Simulation summary

According to revPBE+D3, L10 FePt [P4/mmm] has a volume of 13.4 Å³ per atom. When it is measured, the volume is 13.80 Å³/atom (diffraction).